Q: What does DFT-r2SCAN give for Zr6CoIn2 in P-62m, hexagonal?
A: The volume is 21.6 Å³ per atom.

Task: estimate the DFT-r2SCAN result for Mn2Fe5Al in I4/mmm, tetragonal.
Answer: volume 12.4 Å³ per atom

Measurements on Ba2NiWO6 (Fm-3m) find a band gap of 3.2 eV (powder, UV-visible diffuse reflectance).
Q: What does G0W0@r²SCAN give for double perovskite barium nickel tungstate (start: r²SCAN)?
A: The band gap by G0W0 from r2SCAN is 4.01 eV, the least direct gap within one spin by G0W0 from r2SCAN is 4.02 eV, the splitting of the conduction edge between the spins by G0W0 from r2SCAN is 0.00 eV and the splitting of the valence edge between the spins by G0W0 from r2SCAN is 0.00 eV.

Task: estimate the DFT-r2SCAN result for Mn2Rh in I4/mmm.
Answer: largest atomic moment 3.80 μB, magnetisation 0.00 T, size of the spin polarisation at Fermi level 0.00 % and lead of parallel spins over the best other order -275 meV per magnetic atom

Q: What does DFT-r2SCAN give for the (010) Mg2TiIr3 surface in Cmmm, orthorhombic?
A: The adsorption energy of whole CH4 in r2SCAN is -0.09 eV.

Q: What does HSE06+D3 give for M-antimony(III) oxyfluoride?
A: The magnetic moment is 0.00 μB per atom.

Q: What does r²SCAN, against HSE06's band edges give for the Pd interstitial in Sc3RhO6 in R-3, rhombohedral?
A: The defect's donor level, below the conduction-band bottom is 2.05 eV and the defect's deepest level, from the nearer band edge is 1.80 eV.

Task: estimate the DFT-HSE06 result for Li2ZnSnO4 in P2/m, monoclinic.
Answer: theoretical band gap 3.96 eV

Q: What does DFT-r2SCAN give for Mn2CoGe3 in Cmmm, orthorhombic?
A: The largest atomic moment is 2.50 μB, the magnetisation is 0.00 T, the size of the spin polarisation at Fermi level is 0.00 % and the lead of parallel spins over the best other order is -28 meV per magnetic atom.

Task: estimate the DFT-PBEsol result for the (011) Tb2Ni2Zn surface in Immm, orthorhombic (spin-unpolarized).
Answer: work function 3.02 eV

Task: estimate the an optimally tuned hybrid with spin-orbit coupling result for ordered ZnSe0.75S0.25 in R3m, rhombohedral.
Answer: theoretical band gap 2.98 eV

Q: What does DFT-r2SCAN give for the (001) surface plane of hexavanadium tridecaoxide (V6O13) in C2/m, monoclinic?
A: The work function is 5.24 eV.

Task: estimate the DFT-r2SCAN result for the (10-10) surface of Fe6CoAl in R-3m.
Answer: surface energy 2.57 J/m²

Task: estimate the DFT-r2SCAN result for Zr3C2 in C2/m (no spin).
Answer: volume 15.7 Å³ per atom

Q: What does RPBE give for the (0001) surface of Mg2PbN in P63/mmc?
A: The adsorption energy of H by RPBE is -0.30 eV.

Q: What does a search for surface states (r²SCAN) give for Zr3O3N2 in Cmcm, orthorhombic (remark: may differ on a face or cut of like energy)?
A: The theoretical semilocal surface band gap is 3.04 eV.

Task: estimate the DFT-r2SCAN result for the (001) Ca16FeSi7O32 surface in P1, triclinic.
Answer: surface energy 1.02 J/m²

Task: estimate the DFT-r2SCAN result for MgFeGaO4 in P4_122, tetragonal.
Answer: formation energy -2.21 eV per atom

Task: estimate the DFT-r2SCAN result for Y6N in R-3.
Answer: largest atomic moment 0.16 μB, magnetisation 0.00 T, size of the spin polarisation at Fermi level 0.00 % and lead of parallel spins over the best other order -20.4 meV per magnetic atom

Task: estimate the DFT-HSE06 result for Ag2HgS2 in C2/m, monoclinic.
Answer: theoretical least direct gap 2.27 eV and theoretical band gap with spin-orbit coupling 1.69 eV

Q: What does DFT-r2SCAN give for CrCoSi in Pnma?
A: The formation energy is -0.38 eV per atom.

Task: estimate the DFT-HSE06 result for Mg2Ge3O8 in C2/m.
Answer: theoretical band gap 5.28 eV

Task: estimate the r²SCAN, against HSE06's band edges result for Ta replacing Ti in Zr5Ti7O24 in Pc, monoclinic.
Answer: defect's donor level, below the conduction-band bottom 0.65 eV and defect's deepest level, from the nearer band edge 0.65 eV

Task: estimate the an optimally tuned hybrid (PBE-based) result for Ag2BeSnTe4 in I-4, tetragonal.
Answer: tuned share of exact exchange at short range 30.3 % and spread of the Wannier function that it's tuned on 3.20 Å²